| compound | symmetry | system | experiment | theory | result |
|---|---|---|---|---|---|
| MgZn15Be16Te32 | I-4m2 | - | - | HSEsol | V/N 25.0 Å^3/atom |
| Zr3SnC | Pnma | no spin | - | r²SCAN+rVV10 | V/N 18.8 Å^3/atom |
| ordered CdSe₀.₂S₀.₈ | Cmc2₁, orthorhombic | - | - | hybrid DFT (HSE06) | calculated energy gap 2.04 eV |
| Y2Ir5B4 | Fmmm | (010) surface | - | DFT (PBEsol) | γ_surf 2.11 J m⁻² |
| PtC6N4H12Cl2 | P-1 | - | - | r²SCAN+rVV10 | bulk elastic modulus 13 GPa |
| CsHg3 | P63/mmc | - | - | r²SCAN+rVV10 | magnetic moment per atom 0.00 μ_B/atom |
| wurtzite-derived Mg₂N₃P | - | Cu substituting for Mg | - | r²SCAN, against HSE06's band edges | defect donor level below the conduction band edge 4.55 eV; acceptor transition level relative to the valence band maximum 1.80 eV; ionisation energy of the defect's deepest level with respect to the closer band edge 1.80 eV |
| Cu₄Si₄ThU | P4/mmm, tetragonal | Cl interstitial | - | DFT (r2SCAN) | volume occupied by a single inserted Cl atom 27.5 Å^3; change in total magnetic moment of the cell on adding one Cl atom 16.62 Bohr magnetons |
| Mo₃Si₄ | I4/mmm, tetragonal | C interstitial | - | DFT (r2SCAN) | binding energy of an extra carbon atom to the host lattice -2.51 eV; volume occupied by a single inserted C atom 10.4 Å^3; change in total magnetic moment of the cell on adding one C atom 0.00 Bohr magnetons |
| GaO₆Sc₃ | Ia3̄, cubic | - | - | hybrid DFT (HSE06) | V/N 11.4 Å^3/atom |
| Bi₁₆Gd₁₅LaO₄₈ | R3, rhombohedral | - | - | DFT (r2SCAN) | calculated energy gap 3.13 eV |
| CuInSe₄Sn | I4̄, tetragonal | native Cu interstitial | - | the study of a defect (r²SCAN, against HSE06's band edges) | E_form (mid-gap Fermi level, growth conditions favoring the defect) 0.03 eV; energy to form the interstitial from its elemental reservoir at a mid-gap Fermi level -0.22 eV |
| Ag₇Al₂ | P3̄m1, trigonal | - | - | RPBE | RPBE adsorption energy of O 0.22 eV; DFT-RPBE CO adsorption energy -0.21 eV; RPBE adsorption energy of O relative to that of CO 0.43 eV |
| BaNd2ZnO5 | I4/mcm | - | - | r²SCAN+rVV10 | formation energy per atom -3.11 eV per atom |
| CNZr₂ | P4/mmm, tetragonal | - | - | DFT (r2SCAN) | bulk elastic modulus 249 GPa |
| PbS | Cmcm, orthorhombic | Te interstitial | - | the study of a defect in HSE06 (with r²SCAN+rVV10's lattice and size correction) | donor ionisation energy E_C − E_D calculated with HSE06 1.15 eV; HSE06 depth of the defect's deepest level from the nearer band edge 0.50 eV |
| B₂Ru(110) slab | Pmmn, orthorhombic | - | - | RPBE | workfunction 5.10 eV |
| B₁₈MnW₅ | P3m1, trigonal | isolated Mn solute atom | - | DFT (r2SCAN) | dopant heat of solution ΔH_sol 0.21 eV; dopant solution enthalpy ΔH_sol at the solid solubility limit 1.31 eV; solute misfit volume ΔV -2.4 Å^3 |
| RhSr₂Zn(0001) slab | R3m, rhombohedral | - | - | the study of adsorption in the RPA (on RPBE's orbitals and structures) | RPA site-preference energy of CO (top minus best other site) 0.23 eV |
| Ag₂S₂SiTe | Imm2, orthorhombic | - | - | G0W0 with spin-orbit coupling | calculated energy gap 1.82 eV |
| Ba4CaPdSi8B4O28 | Fmm2 | - | - | PBE0 | V/N 13.3 Å^3/atom |
| BaLa₂O₅Pd(101) slab | P4/mbm, tetragonal | - | - | DFT (r2SCAN) | γ_surf 1.14 J m⁻² |
| GaRh₃(112) slab | I4/mmm, tetragonal | - | - | RPBE | RPBE adsorption energy of H -0.369 eV |
| LaSF | P4/nmm | - | volume = 18.96 Å³/atom (diffraction) | r²SCAN+rVV10 | V/N 18.9 Å^3/atom |
| HgC₂NH₈Br₃ | P2₁/m, monoclinic | - | - | r²SCAN+rVV10 | V/N 14.3 Å^3/atom |
| BeCdS₂ | Pna2₁, orthorhombic | gap: HSE06, wavelength: 589, thickness: 500 | - | DFT (r2SCAN) | calculated Kane energy parameter of the lowest vertical band-to-band transition 2.36 eV |
| ScInSe2 | R-3m | (0001) surface | - | DFT (r2SCAN) | ionization energy 4.53 eV |
| Ca₂₃Ge₄O₃₂Pb | Cmmm, orthorhombic | - | - | hybrid DFT (HSE06) | calculated energy gap 2.72 eV |
| MnPt4Cu3 | R-3m | - | - | DFT (r2SCAN) | mass per unit volume 15.26 g/cm3; decomposition energy ΔE_d (compound minus competing phases) 50 meV/atom; cohesive energy (E_coh) 4.99 eV per atom; density of states at the Fermi level 0.46 per eV per atom |
| Ca3Au4Ga4 | Immm | (121) surface | - | DFT (r2SCAN) | workfunction 3.68 eV |
| Ni₄SiZn₃ | P4/mmm, tetragonal | - | - | DFT (r2SCAN) | formation energy per atom -0.32 eV per atom |
| B₄Er₂Ni₅ | C2/m, monoclinic | - | - | DFT (r2SCAN) | bulk elastic modulus 172 GPa |